Calculated properties

| compound | symmetry | case | method | remark | volume per atom [A^3/atom] | observed |
|---|---|---|---|---|---|---|
| SnI2 | C2/m | - | r2SCAN+rVV10 | - | 38.4 | - |
| ZrAgZn | P-6m2, No. 187 | - | DFT-LDA | - | 16.6 | - |
| SrSn2TeS2 | C2, No. 5 | - | r2SCAN meta-GGA | - | 28.6 | - |
| magnesium germanium nitride (MgGeN2) | R3m, No. 160 | (10-10) in-plane biaxial strain of +1% | DFT (PBEsol) | - | 12.1 | - |
| LaRu2SiAs | I4mm, No. 107 | under 6 GPa | MS-PBEl | - | 17.3 | - |
| NiAl2 | Fm-3m, No. 225 | - | r2SCAN meta-GGA | - | 14.9 | - |
| InGa2Al3As4BiSb | Cm, No. 8 | - | HSE06 hybrid DFT | - | 26.2 | - |
| Na2YScSe2S2 | P2/m | - | DFT (PBEsol) | - | 22.3 | - |
| L12 Cu3Ag | Pm-3m | - | DFT (PBEsol) | - | 12.7 | - |
| NbCo2Cu | Fm-3m, No. 225 | (001) in-plane biaxial strain of +1.5% | mBEEF | - | 12.1 | - |
| Sn3Pb5 | P-43m, No. 215 | - | HSE06 hybrid DFT | - | 39.2 | - |
| Ta4Nb4NiPd3 | I4mm, No. 107 | - | MACE-MPA-0 (machine-learned potential) | - | 16.7 | - |
| Zn3GeN | Pm-3m | - | DFT (PBEsol) | - | 14.0 | - |
| KMgBiBr6 | P312 | - | r2SCAN meta-GGA | - | 35.4 | - |
| CoCrF6 | R-3, No. 148 | - | PET-OMat-S (machine-learned potential) | not the ground state | 12.6 | - |
| BaPdCuSi | R3m | - | vdW-DF | - | 23.6 | - |
| CsO3Cl | P21/m | - | DFT (PBEsol) | - | 22.0 | CsO3Cl (R3m): volume = 19.67 Å³/atom (298 K, diffraction) |
| ScTi2N3 | Immm, No. 71 | - | r2SCAN meta-GGA | - | 10.0 | - |
| WCoGe | P63mc | - | HSE06 hybrid DFT | - | 13.4 | - |
| TiGeO4 | I-4m2, No. 119 | - | r2SCAN meta-GGA | - | 11.0 | - |
| Al4AsS3 | I4/mmm | - | r2SCAN meta-GGA | - | 17.3 | - |
| WAlO4 | Cmmm, No. 65 | (001) in-plane biaxial strain of -2% | HSE06 hybrid DFT | - | 9.6 | unstrained WAlO4 (C2/m): volume = 9.78 Å³/atom (diffraction) |
| Hg2SnGeP4 | I-4 | - | r2SCAN+rVV10 | - | 23.6 | - |
| titanium trisulfide (TiS3) | Cmcm, No. 63 | (010) in-plane biaxial strain of +0.75% | HSE06+D3(BJ) | - | 17.7 | unstrained TiS3 (P21/m): volume = 18.12 Å³/atom (293 K, diffraction) |
| In2Al3N4Sb | Cm, No. 8 | - | MACE-MPA-0 (machine-learned potential) | doubtful: it relaxed to a cell whose proportions differ from the given one's by over 8% | 15.6 | - |
| GeSc2Te4 | R-3m, No. 166 | (0001) in-plane biaxial strain of +1.5% | r2SCAN+rVV10 | - | 29.7 | - |
| VIr2Zn | P4/mmm, No. 123 | under 2 GPa | AM05 | - | 13.4 | - |
| CsInO2 | R-3m, No. 166 | - | WC | - | 16.6 | - |
| Ba2ZnTe2F2 | P-4m2 | - | SevenNet-0 (machine-learned potential) | - | 27.5 | - |
| La2YSc | Pmmm, No. 47 | - | r2SCAN+SOC | - | 32.9 | - |
| LiSi2As3 | Imm2 | - | r2SCAN+SOC | - | 21.5 | - |
| LaGa3Al | I4mm | - | r2SCAN meta-GGA | - | 20.7 | - |